Simulation summary

At the HSE06 level, GeSi3 (space group I-42d, #122) (uniaxial [100] strain of -1.5%) shows a theoretical electronic band gap of 0.88 eV.

According to HSE12s, Zr2Hg3Cs2S8 (space group P-1, #2) has a theoretical electronic band gap of 3.12 eV.

According to BEEF-vdW, Sc3BiSbTe (space group C2/c) has a theoretical electronic band gap of 0.00 eV.

At the PBEsol+DMFT level, Ta2Nb3W (space group R-3m) shows a theoretical electronic band gap of 0.00 eV.

At the LC-ωPBE level, Pb2CaSrTeS3 (space group Pm, #6) (cell parameters taken from SrCaSn2TeS3) shows a theoretical electronic band gap of 6.33 eV.

At the HSE06 level, rock salt NaF (space group Fm-3m, #225) ((111) plane strained biaxially by +1.5%) shows a theoretical electronic band gap of 8.48 eV. Experimentally, unstrained NaF (Fm-3m) has a band gap of 11.5 eV (approximate).

According to HSE12s, AlIn3PSb3 (space group Amm2, #38) (cell parameters taken from In3AlAsSb3) has a theoretical electronic band gap of 0.35 eV.

At the HSE06 level, AlInP2 (space group P-4m2, #115) shows a theoretical electronic band gap of 2.13 eV. Experiment gives Al0.5In0.5P (alloy, F-43m) a smallest direct gap of 2.69 eV (film, 5 K).

According to HSE06, B3As2Bi (space group P3m1, #156) (cell parameters taken from B3As2Sb) has a theoretical electronic band gap of 0.75 eV.

According to LDA, PdKCsGe2 (space group P-6m2, #187) ((10-10) plane strained biaxially by +2%) has a theoretical electronic band gap of 0.29 eV.

At the HSE06 level, Sn5RhCa (space group P4/mmm, #123) shows a theoretical electronic band gap of 0.00 eV.

At the PBEsol level, Na2Ga2Se3Te (space group C2) shows a theoretical electronic band gap of 1.68 eV.

According to r²SCAN-L, Ag2CdSnSeSTe2 (space group Cm) has a theoretical electronic band gap of 0.00 eV.

According to HSE06+D3(BJ), ScLuCF2 (space group C2/m, #12) has a theoretical electronic band gap of 1.69 eV.

At the HSE06 level, AlGaCu2S4 (space group I-42m, #121) shows a theoretical electronic band gap of 2.17 eV.

At the PBEsol level, AuPtSr4 (space group P4/mmm, #123) shows a theoretical electronic band gap of 0.00 eV.